At the SevenNet-0 (machine-learned potential) level, orthorhombic Ag2CdPd4 (Immm) shows a GH of 27.54 GPa, a polycrystalline Young's modulus (Hill) of 76.83 GPa, a νH of 0.395, a longitudinal wave velocity of the polycrystalline aggregate of 3.858 km/s, a polycrystalline shear wave velocity of 1.606 km/s and a θD from elastic constants of 211.4 K.

According to r²SCAN+rVV10, trigonal Mo2S3Se3Sn (P3m1) has an E_form of -0.5 eV per atom.

At the HSE06+D3 level, triclinic C10H12P2O4 (P-1) shows a mean atomic volume of 11 A^3/atom.

At the DFT-r2SCAN level, rhombohedral CaO6Y2Zr (R3) (remark: doubtful) shows a hole conductivity effective mass (directional harmonic mean) of 2.809 mₑ.

At the AM05 level, tetragonal CIn2S (P-4m2) shows a hole conductivity effective mass (directional harmonic mean) of 0.179 mₑ.

At the DFT-r2SCAN level, rhombohedral Mg4Se5Sn (R-3m) shows an E_form of -1.2 eV per atom.

According to DFT (LDA), cubic AgTa (Pm-3m) has a calculated energy band gap of 0.0 eV.

According to SOGGA, RhCo7 (Fm-3m) (+3% biaxial strain in the (001) plane) has a magnetic moment per atom of 1.6 Bohr magnetons per atom.

At the DFT-HSE06 level, Mo2STe3 (Pm) shows a density of states within about 0.2 eV of the Fermi energy of 0.140 states/eV per atom.

At the DFT-PBEsol level, hexagonal CoFeIn (P6_3/mmc) shows a density of states within about 0.2 eV of the Fermi energy of 0.856 states/eV per atom, a spin polarisation of the electronic states near the Fermi level of -37.29 % and a maximum local spin moment of 2.625 μ_B.

At the MACE-MPA-0 (machine-learned potential) level, Ruddlesden–Popper bilayer strontium ruthenate (I4/mmm) (+1% biaxial strain in the (110) plane) shows a mean atomic volume of 14 A^3/atom. In the lab, unstrained Sr3Ru2O7 (I4/mmm) shows a volume of 12.96 Å³/atom (diffraction).

At the r²SCAN+rVV10 level, trigonal PtS2Se2Ti (P-3m1) (on the lattice of TiSnS2Se2) shows a mean NN distance of 2.490 Å and an average distance from the Pt site to its 6 nearest neighbors of 2.500 Å.

According to mBJ, tetragonal LiNa2SbSe4 (I-4) has a median photon energy of the optical transitions of 5.661 eV.

At the DFT-HSE06 level, trigonal CoF6Pt (P-31c) shows a magnetic moment per atom of 0.4 Bohr magnetons per atom.

According to DFT-r2SCAN, rhombohedral SSeZn2 (R3m) has an a of 3.907 Å, a lattice constant c of 19.15 Å, a density of 4.757 g/cc, a mean NN distance of 2.362 Å, a shortest Zn–neighbor distance in the first coordination shell of 2.328 Å and a longest center-to-vertex distance in the Zn coordination polyhedron of 2.455 Å.

According to DFT-HSE06, KLiZnS2 (I-4m2) has a calculated Eg (direct) of 3.689 eV.

According to rVV10, triclinic C10H10O4S2 (P-1) has an E_form of -0.4 eV per atom.

At the DFT-r2SCAN level, FeMn (Pm-3m) shows a density of 7.813 g/cc, a mean NN distance of 2.482 Å, an a of 2.866 Å and a shortest Fe nearest-neighbor distance of 2.482 Å.

According to DFT-HSE06, trigonal GaLaN2 (P3_121) (-1.2% uniaxial strain along [0001]) has an a of 5.680 Å, a lattice constant c of 6.442 Å, a density of 6.549 g/cc, a mean NN distance of 2.046 Å, a shortest La–neighbor distance in the first coordination shell of 2.479 Å and a longest center-to-vertex distance in the La coordination polyhedron of 2.503 Å.

According to SCAN+rVV10, tetragonal Pt2ScY (P4/mmm) has a calculated energy band gap of 0.0 eV.

At the MACE-MPA-0 (machine-learned potential) level, orthorhombic La3NbO7 (Cmcm) (+0.8% uniaxial strain along [010]) shows a mean atomic volume of 15 A^3/atom. In the lab, unstrained La3NbO7 (Cmcm) shows a volume of 15.01 Å³/atom (diffraction).

At the DFT-PBEsol level, CoCu (R-3m) (at 10 GPa) shows a magnetic moment per atom of 0.8 Bohr magnetons per atom.

According to HSE06+D3, monoclinic S3SeSn2 (Pm) has a density of 4.650 g/cc and a mean NN distance of 2.579 Å.

At the PET-OMAD-S (machine-learned potential) level, tetragonal Sc4Zn5Zr (P4/mmm) (remark: without LO-TO splitting) shows an ω_max(Γ) of 208 cm-1.